Computed values

Q: What does rev-vdW-DF2 give for a free-standing 2D crystal of AgBiClP in R3m (thickness 1 layer)?
A: The formation energy is -0.1 eV per atom.

Task: estimate the DFT (LDA) result for HfN2W in P-6m2 (remark: doubtful: it includes the strain energy of another functional's geometry).
Answer: formation energy -1.3 eV per atom

Q: What does DFT (PBE) give for CoGe3Pd2Ti3 in Amm2 (remark: doubtful: it includes the strain energy of another functional's geometry)?
A: The formation energy is -0.6 eV per atom.

Q: What does SevenNet-0 (machine-learned potential) give for a free-standing 2D crystal of C4GeSn3?
A: The formation energy is 1.4 eV per atom.

Q: What does DFT (LDA) give for molybdenum diselenide in P2_1/m (remark: doubtful: it includes the strain energy of another functional's geometry)?
A: The formation energy is -0.6 eV per atom.
As measured, MoSe2 (P63/mmc) has a formation enthalpy of -234.2 kJ/mol (powder, 298.15 K, fluorine-combustion calorimetry).

Q: What does DFT (LDA) give for NbSi2Ti in Cmmm (remark: doubtful: it includes the strain energy of another functional's geometry)?
A: The formation energy is -0.5 eV per atom.

Q: What does PET-OMat-S (machine-learned potential) give for AlGaIn4N8Sc2 in Amm2 (remark: doubtful: the cells may differ in a second way, such as a distortion that only some of them made, so their differences needn't come from the stated change)?
A: The formation energy is -0.4 eV per atom.

Task: estimate the PET-OMat-S (machine-learned potential) result for Si7Sn in P-43m.
Answer: formation energy 0.1 eV per atom

Q: What does vdW-DF-C09 give for GaInO3 in R-3 (remark: doubtful: it includes the strain energy of another functional's geometry)?
A: The formation energy is -1.9 eV per atom.

Task: estimate the AM05 result for Al2CuPt in P2_1 (remark: doubtful: it includes the strain energy of another functional's geometry).
Answer: formation energy -0.6 eV per atom

Q: What does DFT (LDA) give for Bi3O4ScSe2 in Amm2 (remark: doubtful: it includes the strain energy of another functional's geometry)?
A: The formation energy is -1.6 eV per atom.

Q: What does DFT (PBEsol) give for In2N5Sc3 in Immm?
A: The formation energy is -1.2 eV per atom.

Q: What does DFT (PBEsol) give for gallium antimonide in I-4m2?
A: The formation energy is 0.0 eV per atom.
When GaSb (F-43m) is measured, the formation enthalpy is -41.9 kJ/mol.

Task: estimate the r²SCAN+D3(BJ) result for Al4SbAs3 in P-43m.
Answer: formation energy -0.5 eV per atom

Task: estimate the DFT (PBE) result for Pb2BiSbS6 in C2/m.
Answer: formation energy -0.2 eV per atom

Task: estimate the DFT (LDA) result for Ge2Pb2SSe2Te3 in Cm.
Answer: formation energy -0.2 eV per atom

Task: estimate the DFT (r2SCAN) result for epsilon-iron monosilicide in P2_13.
Answer: formation energy -0.3 eV per atom
Experiment gives FeSi (P213) a formation enthalpy of -80.4 kJ/mol (298 K).

Task: estimate the DFT (r2SCAN) result for Pb6S5Se in C2/m (remark: doubtful: it includes the strain energy of another functional's geometry).
Answer: formation energy -0.7 eV per atom

Task: estimate the MACE-MPA-0+D3(BJ) (machine-learned potential) result for MoS2Se2W in Cm.
Answer: formation energy -0.8 eV per atom

Q: What does SevenNet-l3i5 (machine-learned potential) give for HfO4Si in P4/nbm?
A: The formation energy is -3.0 eV per atom.
When HfO4Si (hafnon (zircon structure), I41/amd) is measured, the formation enthalpy is -2050.6 kJ/mol (298 K, drop solution calorimetry).

Task: estimate the MACE-MPA-0 (machine-learned potential) result for NiPdPt6Si8 in Pm.
Answer: formation energy -0.6 eV per atom

Q: What does DFT (LDA) give for δ′-dititanium nitride in I4_1/amd?
A: The formation energy is -1.7 eV per atom.
In experiments on Ti2N (P42/mnm), the formation enthalpy is -397.4 kJ/mol (handbook value quoted as experimental).

Q: What does PET-MAD-S 1.6+D3(BJ) (machine-learned potential) give for 2H-tin disulfide in P-3m1?
A: The formation energy is -0.6 eV per atom.
In experiments on SnS2 (P-3m1), the formation enthalpy is -154 kJ/mol (298 K).

Q: What does DFT (PBE) give for HfN2V in Pmmn?
A: The formation energy is -1.3 eV per atom.